trigonal ScTa6Nb2 (P-3m1)
functional: DFT (PBEsol)
remark: doubtful
density of states within about 0.2 eV of the Fermi level: 1.249 states/eV per atom

cubic Sn3CdS4 (Pm-3m), fixed Sn3ZnS4 cell
functional: PET-OMat-S (machine-learned potential)
longitudinal speed of sound in a polycrystal: 4.351 km/s
transverse speed of sound in a polycrystal: 2.209 km/s
elastic Debye temperature: 258.6 K

rhombohedral Ti2CoRuSi2 (R3m)
functional: PET-OMat-S (machine-learned potential)
volume: 15.6 Å³/atom

monoclinic C4H9NO4Se (Pc)
functional: rVV10
remark: doubtful
electron effective mass: 2.89 m_e

monoclinic Pb2Se3 (C2/c)
functional: PET-OMat-S (machine-learned potential)
remark: doubtful: it relaxed to a cell whose proportions differ from the given one's by over 8%
formation energy: -0.37 eV/atom

trigonal LaInWO6 (P312)
functional: DFT (PBEsol)
calculated smallest direct gap: 2.751 eV

rhombohedral Y3Pd2Al7 (R-3m)
functional: rMS-RPBEl
density of states within about 0.4 eV of the Fermi level: 0.470 states/eV per atom

rhombohedral Pd3TeSe5 (R3), fixed Pt3TeSe5 cell
functional: r2SCAN-L
density of states within about 0.2 eV of the Fermi level: 0.396 states/eV per atom

GaSb, -2.4% (001) biaxial strain
functional: DFT (PBEsol)
remark: without LO-TO splitting
highest zone-center phonon: 230 cm-1
experiment: GaSb (F-43m): highest zone-centre phonon 226 cm⁻¹ (by Raman scattering, on a bulk sample)

trigonal ordered NbS0.5Se0.5Te (P3m1)
functional: HISS+SOC
density of states within about 0.4 eV of the Fermi level: 0.466 states/eV per atom

hexagonal Au5Cd (P-62m), fixed Au5Zn cell
functional: DFT (PBEsol)
calculated band gap: 0.00 eV

ZrSe2 (R-3m)
functional: r2SCAN+D3(BJ)
formation energy: -1.57 eV/atom